Simulation summary

| formula | space group | method | atomic volume [Å³/atom] | expt. |
|---|---|---|---|---|
| Ag3 Sr6 Te8 | R-3m | DFT-r2SCAN | 34.5 | - |
| Pd1 Tb1 Tl1 | P-62m | DFT-r2SCAN | 22.1 | volume 21.80 Å³/atom (diffraction) |
| Ba7 Bi1 Cu4 Ir4 O24 | P-1 | r²SCAN+U | 13.4 | - |
| ScPt4In | Amm2 | DFT-r2SCAN | 16.4 | - |
| Cs13LiMgGe16 | P21/c | DFT-r2SCAN | 40.9 | - |
| NpB6O12 | R-3 | r²SCAN+rVV10 | 11.0 | - |
| NaCl-type BaO | - | DFT-r2SCAN | 21.3 | - |
| ScTiN | R-3m | DFT-r2SCAN | 14.1 | - |
| Al2 Ca1 Li1 Mg1 Sb1 Te4 | P1 | r²SCAN+rVV10 | 32.9 | - |
| Mg2 Te3 Zn1 | Imm2 | r²SCAN+rVV10 | 31.6 | - |
| alpha-AgGaO2 | - | DFT-r2SCAN | 12.0 | AgGaO2 (Pna21): volume 13.59 Å³/atom (293 K, diffraction) |
| Ba4Sr5Mn8TiO27 | R-3m | DFT-r2SCAN | 12.8 | - |
| Li2MgSiTe4 | Pc | DFT-r2SCAN | 30.9 | - |
| ordered Zn2Ge0.75Si0.25O4 | P-4m2 | DFT-r2SCAN | 10.2 | - |
| B30 Ca5 Si4 | Pmma | DFT-r2SCAN | 11.2 | - |
| AlPO4-31 | - | DFT-HSE06 | 18.0 | AlPO4 (P3121): volume 12.89 Å³/atom (diffraction) |